| Crystal | Space group | System | lab value | Functional | Cell volume per atom [Å3/atom] |
|---|---|---|---|---|---|
| In2GaPAs2 | No. 6 | - | - | DFT-r2SCAN | 26 |
| Nb5Ir7 | No. 25 | +1.2% isotropic strain within the (001) plane | - | DFT-PBEsol | 16 |
| Sb4SeSTe4 | No. 6 | - | - | PET-OMAD-S+D3(BJ) (machine-learned potential) | 28 |
| ZnInSbSe | No. 160 | - | - | rMS-RPBEl | 30 |
| Nb3WMo4 | No. 123 | - | - | MACE-MPA-0 (machine-learned potential) | 17 |
| Ba3TaS6 | C2/m | - | - | DFT (LDA) | 27 |
| YNbSe4 | No. 88 | - | - | DFT-r2SCAN | 26 |
| Cd3SnSe2Te2 | P4mm | - | - | DFT-PBEsol | 26 |
| TaTcIrAl | No. 131 | - | - | DFT-PBEsol | 15 |
| CrPt2Cd | No. 123 | +1.2% axial strain in the [110] direction | - | MACE-MPA-0 (machine-learned potential) | 16 |
| HfTiZr2O2 | No. 1 | pressurized to 4.5 GPa | - | HSE03 | 14 |
| carbon dioxide | No. 62 | pressurized to 1 GPa | CO2 (Pa-3) at ambient pressure: volume = 14.82 Å³/atom (150 K, diffraction) | rVV10 | 13 |
| alpha-TiAu | - | -1% isotropic strain within the (001) plane | unstrained TiAu (Pm-3m): volume = 17.23 Å³/atom (diffraction) | DFT (LDA) | 16 |
| Ag3TaSSe3 | No. 160 | -1% isotropic strain within the (11-20) plane | - | PET-OMat-S (machine-learned potential) | 30 |
| NpNi2Ge2 | No. 123 | - | - | SevenNet-l3i5 (machine-learned potential) | 16 |
| NiAgAs | No. 216 | - | - | PET-OMat-S (machine-learned potential) | 17 |